DFT results

## wurtzite-derived Mg2PN3
HSE06 results
length of lattice vector a: 9.701 Å
lattice constant b: 5.641 Å
unit-cell parameter c: 4.693 Å
mass per unit volume: 3.145 g/cm^3
average nearest-neighbour interatomic distance: 1.774 Å
shortest center-to-vertex distance in the P coordination polyhedron: 1.611 Å
observed: a = 9.705 Å (powder X-ray diffraction, on the paper's own axes)

## HfZrTi2Mn2Ru2 (space group P-4m2)
PBEsol results
length of lattice vector a: 4.373 Å
unit-cell parameter c: 6.183 Å
mass per unit volume: 9.513 g/cm^3
average nearest-neighbour interatomic distance: 2.676 Å

## Pb2SnSiSb4 (space group #82), external pressure of 3 GPa
r²SCAN results
length of lattice vector a: 8.223 Å
unit-cell parameter c: 6.375 Å
mass per unit volume: 8.075 g/cm^3
average nearest-neighbour interatomic distance: 2.890 Å
shortest center-to-vertex distance in the Sb coordination polyhedron: 2.763 Å
distance from Sb to its farthest first-shell neighbor: 3.221 Å

## KBe4As3 (space group #123)
r²SCAN results
length of lattice vector a: 3.766 Å
unit-cell parameter c: 9.830 Å
mass per unit volume: 3.571 g/cm^3
average nearest-neighbour interatomic distance: 2.420 Å

## TiCoGe (space group #189), external pressure of 5 GPa
r²SCAN results
length of lattice vector a: 6.116 Å
unit-cell parameter c: 3.661 Å
mass per unit volume: 7.536 g/cm^3
average nearest-neighbour interatomic distance: 2.433 Å
shortest center-to-vertex distance in the Co coordination polyhedron: 2.359 Å
distance from Co to its farthest first-shell neighbor: 2.927 Å
observed: TiCoGe (Fe2P type, hexagonal, P-62m) at ambient pressure: a = 6.222, c = 3.727 Å (X-ray diffraction)

## Au3BiO6 (space group #65)
r²SCAN results
length of lattice vector a: 7.201 Å
lattice constant b: 10.48 Å
unit-cell parameter c: 3.680 Å
mass per unit volume: 10.71 g/cm^3
average nearest-neighbour interatomic distance: 2.069 Å

## Fe13Ge3 (space group #221)
PBEsol results
length of lattice vector a: 5.627 Å
mass per unit volume: 8.798 g/cm^3
average nearest-neighbour interatomic distance: 2.425 Å
shortest center-to-vertex distance in the Fe coordination polyhedron: 2.414 Å
distance from Fe to its farthest first-shell neighbor: 2.459 Å
observed: a = 5.763 Å

## NbMoTe4 (space group Amm2), -1.6% uniaxial strain along [100]
r2SCAN+rVV10 results
length of lattice vector a: 3.598 Å
lattice constant b: 13.99 Å
unit-cell parameter c: 6.277 Å
mass per unit volume: 7.349 g/cm^3
average nearest-neighbour interatomic distance: 2.739 Å
shortest center-to-vertex distance in the Nb coordination polyhedron: 2.772 Å

## Co3Al2Si (space group #123), magnetic ordering: ferromagnetic
PBEsol results
length of lattice vector a: 2.787 Å
unit-cell parameter c: 8.480 Å
mass per unit volume: 6.526 g/cm^3
average nearest-neighbour interatomic distance: 2.395 Å

## NbOBrI2 (space group #12), (010) plane strained biaxially by -0.5%
r2SCAN+D3(BJ) results
length of lattice vector a: 14.07 Å
lattice constant b: 3.850 Å
unit-cell parameter c: 12.15 Å
mass per unit volume: 5.048 g/cm^3
average nearest-neighbour interatomic distance: 2.374 Å
shortest center-to-vertex distance in the Nb coordination polyhedron: 1.929 Å

## CmSi2 (space group I41/amd)
PBEsol results
length of lattice vector a: 3.968 Å
unit-cell parameter c: 13.99 Å
mass per unit volume: 9.142 g/cm^3
average nearest-neighbour interatomic distance: 2.552 Å

## SbCl5 (space group #194), external pressure of 0.5 GPa
HSE06+D3 results
length of lattice vector a: 7.388 Å
unit-cell parameter c: 7.892 Å
mass per unit volume: 2.662 g/cm^3
average nearest-neighbour interatomic distance: 2.309 Å
shortest center-to-vertex distance in the Sb coordination polyhedron: 2.293 Å
distance from Sb to its farthest first-shell neighbor: 2.342 Å
observed: SbCl5 (hexagonal, P63/mmc) at ambient pressure: a = 7.49, c = 8.01 Å

## La6GeTe3S2 (space group #12), -1.2% [010] uniaxial strain
r²SCAN results
length of lattice vector a: 7.592 Å
lattice constant b: 12.95 Å
unit-cell parameter c: 7.873 Å
mass per unit volume: 6.116 g/cm^3
average nearest-neighbour interatomic distance: 3.057 Å
shortest center-to-vertex distance in the La coordination polyhedron: 2.981 Å

## CsInMo2O8 (space group P-3m1), +2.4% uniaxial strain along [11-20]
HSE06 results
length of lattice vector a: 5.870 Å
unit-cell parameter c: 8.239 Å
mass per unit volume: 3.771 g/cm^3
average nearest-neighbour interatomic distance: 1.909 Å
shortest center-to-vertex distance in the Cs coordination polyhedron: 3.316 Å
distance from Cs to its farthest first-shell neighbor: 3.511 Å

## YNiS3 (space group Pnma)
PBEsol results
length of lattice vector a: 6.860 Å
lattice constant b: 8.888 Å
unit-cell parameter c: 5.513 Å
mass per unit volume: 4.817 g/cm^3
average nearest-neighbour interatomic distance: 2.384 Å
shortest center-to-vertex distance in the Ni coordination polyhedron: 2.298 Å

## Fe2CoPd (space group Cmmm)
PBEsol results
length of lattice vector a: 5.575 Å
lattice constant b: 12.80 Å
unit-cell parameter c: 2.715 Å
mass per unit volume: 9.500 g/cm^3
average nearest-neighbour interatomic distance: 2.428 Å
shortest center-to-vertex distance in the Pd coordination polyhedron: 2.597 Å